Computed values

Q: What does TM give for NiZnAl (space group P4$_{2}$/mmc) (in the unit cell of NiZnGa)?
A: The magnetic moment is 0.0 μB/atom.

Task: estimate the DFT (LDA) result for PbSc2RuO6 (space group R3).
Answer: magnetic moment 0.2 μB/atom

Task: estimate the AM05+SOC result for Co$_{2}$B (space group I4/mcm) (+1.6% (001) biaxial strain, out-of-plane dimension fixed).
Answer: magnetic moment 0.7 μB/atom
Measurements on unstrained Co2B (I4/mcm) find a saturation moment per atom of 0.5222 μB (single crystal, easy-axis spontaneous magnetization from Arrott-Belov plots).

Q: What does DFT-PBEsol give for Cd2Mn3SSe4 (space group R3m) (on the lattice of Cd2Zn3SSe4)?
A: The magnetic moment is 1.5 μB/atom.